Computed values

Compound; Symmetry; observed; Method; Calculated band gap E_g [eV]
tetragonal dipotassium tetrafluorozincate; I4/mmm; -; HSE06 hybrid DFT; 6.80
rhombohedral nickel diphosphide; R-3; NiP2 (C2/c): optical gap = 0.73 eV (298 K); HSE06 hybrid DFT; 0.99
trigonal bismuth uranate; P-3m1; -; r2SCAN meta-GGA; 1.61
cubic Ba2HfSnO6; Fm-3m; -; DD-RSH-CAM with spin-orbit coupling; 7.49
RbKO; Pnma; -; HSE06 hybrid DFT; 3.05
trinickel diborate kotoite; -; -; HSE06 hybrid DFT; 4.89
AlV2BO8; C2; -; DD-r2SCANH; 6.36
rhombohedral sodium gadolinium sulfide; R-3m; NaGdS2 (R-3m): band gap = 3.76 eV (doped, band edge in photoluminescence excitation); GGA-PBE; 1.96
tetragonal Be5(SO4)3Cl4; P-4; -; HSE06 hybrid DFT; 7.94
trigonal CaAc2Te2F4; P-3m1; -; HSE06 hybrid DFT; 3.07
monoclinic KAgBr3; C2/m; -; HSE06 hybrid DFT; 0.00
monoclinic distrontium divanadate; C2/m; Sr2V2O7 (P-1): band gap = 2.97 eV (powder, UV-visible absorption edge); r2SCAN meta-GGA; 3.70